Simulation summary

r2SCAN run on Mo2WS5Te in Cm finished: computed smallest direct gap = 1.609 eV
TM run on KSnFI2 in P21/m finished: computed smallest direct gap = 2.715 eV
HSE06 run on Al4CdSb4S in R3m, (11-20) surface plane, thickness t = 6.5 Å finished: computed smallest direct gap = 0.905 eV
HSE12 run on zirconium diselenide in P63mc, two-dimensional structure, 3L finished: computed smallest direct gap = 2.095 eV [expt.: bulk ZrSe2 (P-3m1): smallest direct gap 1.61 eV]
r2SCAN+rVV10 run on ZnKP in P63/mmc, (11-20) surface plane, thickness t = 8.1 Å finished: computed smallest direct gap = 1.754 eV
PBEsol run on ordered Sc0.2In0.8N in Cm, (010) surface plane, thickness t = 5.3 Å finished: computed smallest direct gap = 0.555 eV
PBEsol run on CsBr3 in R-3m, (11-20) surface, 6.4 Å film finished: computed smallest direct gap = 2.193 eV
HSE06+D3 run on LaH2Cl in R-3m, two-dimensional structure, 1 monolayer finished: computed smallest direct gap = 3.544 eV
HSE06+D3(BJ) run on ordered MoSe1.5Te0.5 in Pm, two-dimensional structure, 1 monolayer finished: computed smallest direct gap = 0.499 eV [expt.: MoSe1.5Te0.5 (alloy, P63/mmc): optical gap 1.42 eV (1 layer, photoluminescence peak)]
HSE06@PBE run on AgF2H in R-3m finished: computed smallest direct gap = 3.576 eV
HISS+SOC run on ordered Cs0.2Rb0.8I in Immm, (100) surface plane, thickness t = 7.8 Å finished: computed smallest direct gap = 4.174 eV
HISS run on ZrSn4S10 in C2/m, sheet, 1 layer finished: computed smallest direct gap = 2.612 eV, hole mass (harmonic mean over directions) = 0.384 m_e
LDA run on Cd3SSeTe in Cc finished: computed smallest direct gap = 0.401 eV
optB88-vdW run on ordered Cd0.8Hg0.2S0.8Se0.2 in Imm2 finished: computed smallest direct gap = 0.403 eV
HISS run on Bi2ScS4Cl in C2/m, (010) surface plane, thickness t = 5.9 Å finished: computed smallest direct gap = 2.082 eV
TASK run on LaSe2 in Immm finished: computed smallest direct gap = 2.214 eV
HSE06 run on Sn2BaO3 in Imma, (001) surface plane, thickness t = 5.1 Å finished: computed smallest direct gap = 2.129 eV
HSEsol run on ordered Rb0.5Li0.5Cl in Cmcm, (100) surface plane, thickness t = 4.1 Å finished: computed smallest direct gap = 5.966 eV
HSE03+SOC run on ZnBaSe2 in P42/m, (101) surface plane, thickness t = 4.3 Å finished: computed smallest direct gap = 2.769 eV
HSE06 run on ordered Mg0.5Zn0.5O in Pna21, (100) surface plane, thickness t = 5.7 Å finished: computed smallest direct gap = 3.845 eV [expt.: Mg0.5Zn0.5O (alloy, P63mc): band gap 4.5 eV (film)]
HSE06 run on Pb4CaS5 in Immm finished: computed smallest direct gap = 1.435 eV, hole mass (harmonic mean over directions) = 0.224 m_e
HSE06 run on Cs3Rb3Bi2 in P3m1, (11-20) surface, 6.4 Å film finished: computed smallest direct gap = 0.329 eV
HSE06 run on imiterite (HgAg2S2), (010) surface plane, thickness t = 11.8 Å finished: computed smallest direct gap = 1.677 eV
HSE12 run on ZnCd2Se3, (110) slab, thickness ≈ 8 Å, indexed as {21-30} in the underlying hexagonal cell finished: computed smallest direct gap = 2.970 eV
HISS run on ordered BaS0.25Se0.75 in R-3m, (11-20) surface plane, thickness t = 11.5 Å finished: computed smallest direct gap = 2.692 eV
TASK run on NaAgN2O4 in Fdd2, (100) surface, 9.6 Å film finished: computed smallest direct gap = 2.565 eV
HSEsol run on NiPtSr2O6 in R-3, (11-20) surface plane, thickness t = 8.3 Å (remark: doubtful) finished: computed smallest direct gap = 0.436 eV
HSE06+D3 run on NbSe2Br2 in C2/m, two-dimensional structure, 1 monolayer finished: computed smallest direct gap = 2.172 eV
WC run on Al5NAs4 in Cm, (010) surface plane, thickness t = 7.7 Å finished: computed smallest direct gap = 1.292 eV
PBEsol run on Cs2PoCl2Br4 in I4/mmm, (101) surface plane, thickness t = 12.5 Å finished: computed smallest direct gap = 2.751 eV
HSE06 run on RbLiPbCl6 in P312, (11-20) surface, 9.9 Å film finished: computed smallest direct gap = 1.559 eV
AM05 run on In2AgTe3I in Cm finished: computed smallest direct gap = 0.548 eV